According to rVV10, trigonal SnNb₂S₆ in P3̄m1, trigonal has a lowest ω_opt(Γ) (< 0 if imaginary) of 26.01 1/cm.
According to mBEEF, rhombohedral Y₂GeS in R3̄m, rhombohedral has a volume of 23.8 Å³ per atom.
At the r2SCAN meta-GGA level, rhombohedral ordered Hg₀.₂₅Mg₀.₇₅Te₀.₇₅Se₀.₂₅ in R3m, rhombohedral shows a ρ_calc of 4.729 g/cm³, an average nearest-neighbor distance of 2.689 Å, a lattice constant a of 9.016 Å, a unit cell dimension c of 11.00 Å, a mean Se–neighbor distance (4 nearest neighbors) of 2.659 Å and a mean Te–neighbor distance (4 nearest neighbors) of 2.799 Å.
At the GGA-PBEsol level, tetragonal Nb₂W₅Ta in I4/mmm, tetragonal shows a lowest ω_opt(Γ) (< 0 if imaginary) of 142.0 1/cm, a phonon-induced electrical resistivity parallel to the basal plane at 300 K of 3.736 μΩ-cm, a ρph(300 K) along c of 3.762 μΩ-cm, a λe-ph of 0.202 and an electron mean free path λ (300 K) of 22.77 nm.
According to rev-vdW-DF2, monoclinic NiAg₂Co₃ in C2/m, monoclinic (remark: doubtful: it includes the strain energy of another functional's geometry) has a heat of formation of 0.32 eV/atom.
According to r2SCAN+SOC, Sr3Ga2SnGe in Imm2 has a volume of 29.2 Å³ per atom.
According to HSE06 hybrid DFT, orthorhombic CuNb₁₁ in Immm, orthorhombic has a D(E) averaged from about 0.4 eV below to about 0.4 eV above EF of 0.855 states/eV per atom.
At the PBE0 level, monoclinic In₂O₃ in C2/m, monoclinic shows a volume of 12.2 Å³ per atom. Experiment gives In2O3 (R-3c) a volume of 12.61 Å³/atom (diffraction).
According to GGA-PBEsol, HfN in P63/mmc has a volume of 11.4 Å³ per atom. Measurements on HfN (Fm-3m) find a volume of 11.53 Å³/atom (diffraction).
According to r2SCAN meta-GGA, tetragonal Ta₃HfP₂ in I4mm, tetragonal has a c-axis resistivity scaling figure of merit (ρ0λ) of 12.24 10⁻¹⁶ Ω m².
At the r2SCAN meta-GGA level, tetragonal TiHfN₂O in I4mm, tetragonal (+1.6% biaxial strain in the (110) plane) shows a strain along the (110) plane normal of -0.786 %.
At the GGA-PBEsol level, Sr2PdPtSn6 in Amm2 shows a heat of formation of -0.64 eV/atom.